Calculated properties

compound & space group & system & experiment & theory & remark & result \\
\hline
CrBO4 & I-4 & - & - & r2SCAN & - & onset of the high-absorption region (α ≥ 10/μm) 2.366 eV; R(589 nm) 20.52 %; RI at 589 nm 2.655; extinction coefficient κ (λ = 589 nm) 0.062; RI at 193 nm 1.067; extinction coefficient κ (λ = 193 nm) 1.117 \\
trigonal InAl₃SbAs₃ & P3m1 & +1% biaxial strain in the (0001) plane & - & PBEsol & - & volume 26.1 A^3/atom \\
orthorhombic Ni₂Se & Cmcm & +2% uniaxial strain along [001], other dimensions held & - & r2SCAN+rVV10 & - & density of electronic states g(E) within roughly 0.2 eV on either side of the Fermi level 1.048 states/eV per atom; strain energy 2.154 meV per atom; tension-positive uniaxial stress 2.250 GPa \\
Ru2PtAl3 & P4/mmm & at 5 GPa & - & SCAN & - & density of electronic states g(E) within roughly 0.2 eV on either side of the Fermi level 0.433 states/eV per atom \\
Hf4Co2Cu & R-3m & -2.4% uniaxial strain along [0001] & - & optB88-vdW & - & density of electronic states g(E) within roughly 0.2 eV on either side of the Fermi level 1.040 states/eV per atom \\
HfGeO4 & P-4m2 & - & HfGeO4 (I41/a): volume 10.34 Å³/atom (diffraction) & r2SCAN & - & volume 10.5 A^3/atom \\
orthorhombic FeCoPtAu₅ & Pmm2 & - & - & PET-OMat-S (machine-learned potential) & - & lowest Γ-point phonon frequency excluding acoustic modes (imaginary reported as negative) 47.33 1/cm \\
orthorhombic CoPd₃ & Cmmm & - & - & r2SCAN & - & volume 14.2 A^3/atom \\
orthorhombic Ru₂NiAgAl₆ & Amm2 & - & - & AM05 & - & density of electronic states g(E) within roughly 0.2 eV on either side of the Fermi level 0.150 states/eV per atom \\
cubic Mn₂CoSi & F4̄3m & on the lattice of Mn2CoZn & - & M06-SX & doubtful: the cells may be in different spin or electronic states, so their differences needn't come from the stated change & magnetic moment per atom 0.54 Bohr magnetons per atom \\
tetragonal LaNi₂S₄ & I4₁/a & spins alternating (110) planes & - & optB88-vdW & - & magnetic moment per atom 0.00 Bohr magnetons per atom \\
tetragonal FeCo₂Al₃ & I4/mmm & - & - & PBEsol & - & Voigt–Reuss–Hill shear modulus 130.2 GPa; Young's modulus (Voigt–Reuss–Hill average) 319.4 GPa; stiffness matrix element C11 382.3 GPa; stiffness matrix element C12 74.57 GPa; stiffness matrix element C13 127.5 GPa; stiffness matrix element C33 328.1 GPa \\